Simulation summary

Q: What does OFR2 give for W2Mo4NbCrC8 [Cm]?
A: The calculated energy gap is 0.0 eV.

Q: What does DFT-HSE06 give for the (0001) surface of Cr3N2 [R-3c] (4.7 Å film)?
A: The calculated energy gap is 0.0 eV.

Task: estimate the HSE06+D3(BJ) result for a 2D sheet of Zr3Se4Te2 [C2/m] (1-layer-thick film).
Answer: calculated energy gap 0.5 eV

Q: What does DFT-HSE06 give for ScMoB2 [Amm2]?
A: The calculated energy gap is 0.0 eV.

Q: What does DFT-r2SCAN give for a (010) surface slab of TiRh2 (approx. thickness 12 Å, Mn instead of the outermost Ti)?
A: The calculated energy gap is 0.0 eV.

Task: estimate the revTPSS result for hexagonal sodium phosphide [P6_3/mmc].
Answer: calculated energy gap 0.6 eV

Q: What does DFT-r2SCAN give for the (110) MnRhCoGa surface [F-43m] (film 8.2 angstroms in thickness)?
A: The calculated energy gap is 0.0 eV.

Q: What does sX-LDA give for the (101) Cu2ZnI4 surface [I-42m] (film 5.3 angstroms in thickness)?
A: The calculated energy gap is 3.8 eV.
In experiments on Cu2ZnI4 (I-42m), the band gap is 3.1 eV (film, optical absorption).